When NaSbBr4 in C2/c is calculated with HSE06, the computed energy gap is 3.41 eV.

We ran r2SCAN on the Ru₃Os₂ZnSi₄(001) surface in P4/mmm and found that its Ead (intact N₂, r2SCAN) is -1.24 eV.

We ran r2SCAN on Cl at an interstitial site (Clᵢ) in Ni₅Si₂ in Cccm and found that its V(host + one Cl atom) − V(host) is 19.0 Å³ and its change in the cell's net magnetic moment due to a single chlorine interstitial is 0.00 μ_B.

We ran r²SCAN+D4 on TaNbS₄ in Pmmn and found that its ΔEf is -1.23 eV/atom.

When the MnP-type RhSb(011) surface is calculated with r2SCAN, the work function is 4.66 eV.

When the Ti₂Ge₃Si(112) surface in Pmma is calculated with r2SCAN, the surface energy is 1.34 J/m².

We ran r2SCAN on Ra₂Ti₃Nb₄O₁₈ in P2₁/c and found that its computed energy gap is 3.17 eV.

We ran r2SCAN on Hf₈Zr₇TaO₃₂ in P1 (remark: the magnetic order is undecided) and found that its largest local moment is 0.35 μ_B, its magnetization is 0.02 T and its FM stabilisation energy against the most favourable competing order is 0.0 meV per magnetic atom.

When CsAs2Te4 in P1 is calculated with r2SCAN, the magnetic moment is 0.00 Bohr magnetons per atom.

When CaPbO3 in Pnma is calculated with r2SCAN, the density is 7.17 g/cm^3, the formation energy ΔEcp relative to the most competing phases is 17 meV atom⁻¹ and the cohesive energy of the solid is 4.63 eV/atom.

When Cu2ZnSnSeS3 in P1 is calculated with a search for surface states (r²SCAN) (remark: may differ on a face or cut of like energy; a learned potential puts a cut that couldn't be used 0.07 J/m² lower), the surface band gap (semilocal DFT) is 0.00 eV.

We ran r2SCAN on Ba₂ZnTeO₆ in Fm3̄m and found that its bulk modulus B0 is 133 GPa. In the lab, Ba2ZnTeO6 (12-layer polytype, R-3m) shows a bulk modulus of 108 GPa (powder, synchrotron X-ray diffraction in a diamond anvil cell with neon).